Simulation summary

hexagonal Ti4AuAsC2 (No. 187) was studied in MS1, where its volume equals 13.5 Å³ per atom.
In experiments on unstrained Fe (Im-3m), the volume is 11.84 Å³/atom (diffraction). Within GGA-PBEsol, hcp Fe (+2% uniaxial deformation along [1-100]) is found to have a volume of 9.9 Å³ per atom.
monoclinic Cu2MnSiS3Se (No. 8) was studied in PET-OMat-S (machine-learned potential), where its volume equals 19.3 Å³ per atom.
Within r2SCAN+D3(BJ), trigonal Zr3S4Te2 (No. 156) is found to have a volume of 25.3 Å³ per atom.
Within HSE06 hybrid DFT, cubic PtIr3Al4 (No. 229) is found to have a volume of 13.6 Å³ per atom.
Within r2SCAN meta-GGA, hexagonal La3RhAl3Sn2 (No. 189) is found to have a volume of 24.8 Å³ per atom.
monoclinic ordered Hf0.5Zr0.5O2 (No. 6) was studied in HSEsol, where its volume equals 11.0 Å³ per atom.
Within BEEF-vdW, cubic NbCoCu4 (No. 216) (-1.5% equibiaxial strain in (001)) is found to have a volume of 12.7 Å³ per atom.
Sr4Pd2Au (R3m) (R3m order with 75% unlike pairs) was studied in PET-OMat-S (machine-learned potential), where its volume equals 31.1 Å³ per atom.
Within SevenNet-l3i5 (machine-learned potential), hexagonal PuGa2 (No. 191) is found to have a volume of 20.7 Å³ per atom.
hexagonal ScNiGa (No. 189) was studied in GGA-PBEsol, where its volume equals 15.1 Å³ per atom.
triclinic Mn2FePtNi4Pd4 (No. 1) was studied in PET-OMat-S (machine-learned potential), where its volume equals 13.4 Å³ per atom.